HISS predicts that the (010) surface of cadmium tin zinc oxide (CdSnZnO₃) in No. 11 (8.8 Å film) (remark: doubtful) has a theoretical direct gap E_g,dir of 2.387 eV.
DFT (r2SCAN) predicts that the (110) surface of Cu1 Sc1 Se2 Sn1 Te1 in No. 63 (11.3 Å film) has a theoretical direct gap E_g,dir of 1.027 eV.
rev-vdW-DF2 predicts that ordered PdSe₀.₅S₁.₅ in No. 4 has a theoretical direct gap E_g,dir of 0.949 eV.
DFT-LDA predicts that Ga6P5Sb in Cm has a theoretical direct gap E_g,dir of 0.696 eV.
hybrid DFT (HSE06) predicts that the (010) surface of sodium carbide in No. 71 (16.2 Å film) has a theoretical direct gap E_g,dir of 4.406 eV.
N12-SX gives the (101̄1) surface of strontium oxide in No. 194 (9.0 Å film) a theoretical direct gap E_g,dir of 3.128 eV. Measurements on SrO (Fm-3m) find a smallest direct gap of 5.79 eV (at X, at an unstated temperature, by optical measurements, on a single crystal).
DFT (r2SCAN) gives the (110) surface of Pb6S5 in C2/m (5.9 Å film) (remark: doubtful: the gap is so narrow that the bands may be crossed or inverted) a theoretical direct gap E_g,dir of 0.141 eV.
hybrid DFT (HSE06) gives the (001) surface of Br1 O2 Sr1 Tl1 in No. 11 (16.4 Å film) a theoretical direct gap E_g,dir of 3.307 eV.
PBEsol+D3(BJ) gives the (001) surface of rocksalt sodium chloride in No. 225 (14.0 Å film) a theoretical direct gap E_g,dir of 5.177 eV. In the lab, bulk NaCl (cubic, Fm-3m) shows a band gap of 8.8 eV.
DFT (r2SCAN) gives the (100) surface of ordered In₀.₂Al₀.₈N in No. 82 (10.6 Å film) a theoretical direct gap E_g,dir of 1.263 eV. When In0.2Al0.8N (alloy, P63mc) is measured, the band gap is 4.24 eV (film, along c, 300 K, spectroscopic ellipsometry).
HSE12s gives the (112̄0) surface of beryllium zinc telluride (BeZnTe₂) in No. 156 (6.2 Å film) a theoretical direct gap E_g,dir of 2.972 eV.
HSE12 gives the (112̄0) surface of Cd1 Pb4 S1 Te4 in No. 166 (8.8 Å film) a theoretical direct gap E_g,dir of 1.928 eV.
hybrid DFT (HSE06) gives the (100) surface of beryllium cadmium telluride (Be₄CdTe₅) in No. 119 (8.1 Å film) a theoretical direct gap E_g,dir of 2.606 eV.
hybrid DFT (HSE06) gives Ag1 As1 O3 in No. 12 a theoretical direct gap E_g,dir of 1.857 eV.
HSEsol+SOC predicts that a sheet of Bi3 In1 Sb2 Te9 in No. 8 (1 layer) has a theoretical direct gap E_g,dir of 0.693 eV.
HSEsol gives potassium thallium oxide (KTlO) in No. 12 a theoretical direct gap E_g,dir of 2.508 eV.
GW (G₀W₀@r2SCAN) gives the (112̄0) surface of magnesium lanthanum copper phosphide (MgLaCuP₂) in No. 156 (6.2 Å film) a theoretical direct gap E_g,dir of 1.490 eV.
hybrid DFT (HSE06) gives a sheet of Br1 F2 Ge1 Tl1 in No. 11 (2 layers) (remark: doubtful: the cell may not be fully relaxed) a theoretical direct gap E_g,dir of 3.335 eV.
HSE06+D3(BJ) predicts that a sheet of Br1 Sb1 Te1 in No. 156 (2 layers) has a theoretical direct gap E_g,dir of 1.226 eV and a hole effective mass (harmonic mean over directions) of 0.843 m_0.
HISS predicts that the (110) surface of CaC4O4 in I41/amd (9.7 Å film) has a theoretical direct gap E_g,dir of 5.788 eV.
DFT (PBEsol) predicts that the (100) surface of CsBi2F7 in Cmmm (10.9 Å film) has a theoretical direct gap E_g,dir of 3.626 eV.
HISS gives the (110) surface of MgSnSb2 in I-42d (9.2 Å film) a theoretical direct gap E_g,dir of 1.354 eV.
hybrid DFT (HSE06) gives a (010) film of magnesium cadmium zinc telluride (MgCdZnTe₃) (about 9 Å thick (on the ordered crystal's own axes), with Se for the outermost Te) a theoretical direct gap E_g,dir of 2.496 eV.
hybrid DFT (HSE06) predicts that the (100) surface of Cl2 F2 Fr2 Hg1 in No. 139 (9.9 Å film) has a theoretical direct gap E_g,dir of 4.262 eV.